DFT results

[r2SCAN meta-GGA] SmHfF7 (space group #14): cell volume per atom = 15.7 Å³ per atom
[r2SCAN+rVV10] Na6Si2Se7 (space group #15): cell volume per atom = 25.1 Å³ per atom [lab value: volume = 25.80 Å³/atom (diffraction)]